r2SCAN+D3(BJ) predicts that trigonal Zr₃SSe₃Te₂ (space group P3m1) (+2.4% equibiaxial strain in (0001)) has a volume per atom of 27.7 Å³/atom.
MACE-MPA-0+D3(BJ) (machine-learned potential) predicts that trigonal Se (space group P3221) has a volume per atom of 28.7 Å³/atom. As measured, Se (P3221) has a volume of 27.10 Å³/atom (diffraction).
HSE06 hybrid DFT predicts that spinel ZnGa2O4 (space group Fd-3m) (+0.5% biaxial strain in the (001) plane) has a calculated Eg of 4.30 eV.
HSEsol predicts that monoclinic GaAl₂Ir₃Sr₃Ba₃ (space group Cm) has an electronic density of states near the Fermi level (within about 0.4 eV) of 0.657 states/eV per atom.
PET-OMat-S (machine-learned potential) gives tetragonal CuIrCoTi (space group P4₂22) a heat of formation of -0.30 eV atom⁻¹.
vdW-DF2 predicts that R-niobium pentoxide (-1% equibiaxial strain in (010)) has a calculated Eg of 2.18 eV. In the lab, unstrained Nb2O5 (phase not stated) shows a band gap of 3.4 eV (approximate).
r2SCAN meta-GGA predicts that trigonal Al₃Cu₂Pt (space group P3̄m1) has a K0 of 159 GPa.
HSE06 hybrid DFT gives tetragonal Al₅Co₄W (space group P4/mmm) a degree of spin polarisation around EF of 6.78 % and a largest on-site spin moment of 1.173 μB.